Simulation summary

| formula | space group | case | theory | remark | result | lab value |
|---|---|---|---|---|---|---|
| CuPt-ordered GaAlAs$_2$ | R3m | - | SCAN | - | calculated band gap 1.21 eV | - |
| titanium orthosilicate (TiSiO$_4$) | Cmmm | - | GW (G0W0 from PBEsol) | - | calculated smallest direct gap 2.944 eV | - |
| iron (Fe) | Fm$\bar{3}$m | - | DFT (PBEsol) | doubtful | volume 9.8 Å³ per atom | Fe (Im-3m): volume 11.84 Å³/atom (diffraction) |
| ZnSnO$_2$ | P4mm | - | DFT (LDA) | - | volume 15.6 Å³ per atom | - |
| zinc germanium nitride (ZnGeN$_2$) | P2$_1$/c | - | WC | doubtful: it includes the strain energy of another functional's geometry | formation energy -0.20 eV per atom | - |
| ZrPt3Se8 | P2/m | at 4 GPa | PBE+D3(BJ) | - | lattice constant a 6.317 Å; lattice constant b 3.713 Å; lattice constant c 10.22 Å; density 9.066 g/cm³; mean distance to the nearest neighbour 2.537 Å; shortest distance from Pt to its first shell of neighbours 2.486 Å | - |
| HfSSe | P3m1 | +1.5% biaxial strain in the (0001) plane, other dimensions held | vdW-DF | - | energy relative to the unstrained cell 4.957 meV/atom; mean in-plane stress, positive in tension 2.029 GPa | - |
| WCoSi | P3$_1$12 | - | MACE-MPA-0 (machine-learned potential) | - | volume 12.6 Å³ per atom | - |
| Sc$_2$InGaO$_6$ | P$\bar{3}$m1 | ε_[11$\bar{2}$0] = +1.5%, uniaxial | DFT (PBE) | - | electron effective mass 0.29 electron masses | - |
| Cs4HFCl2 | Cmmm | - | WC | doubtful | hole mass (harmonic mean over directions) 7.569 m_e | - |
| HfSn$_2$GeO$_8$ | Pmmm | (100) in-plane biaxial strain of -1.6% | DFT (LDA) | - | calculated smallest direct gap 1.306 eV | - |
| manganese(II) oxide (MnO) | P4$_2$/mmc | - | PBE+U | not the ground state | magnetic moment 2.45 μB per atom | - |